monoclinic Na2CO3 by PBE → lattice parameter a 8.959 Å, b-axis length 5.339 Å, c 6.144 Å, D_calc 2.450 g/cm^3, average nearest-neighbor distance 1.692 Å, ∠(a, c) of the conventional cell 102.2 degrees [measured: a = 8.92, b = 5.245, c = 6.05 Å (single crystal, 295 K, single-crystal X-ray diffraction, on the paper's own axes), density 2.532 g/cm³ (monoclinic)]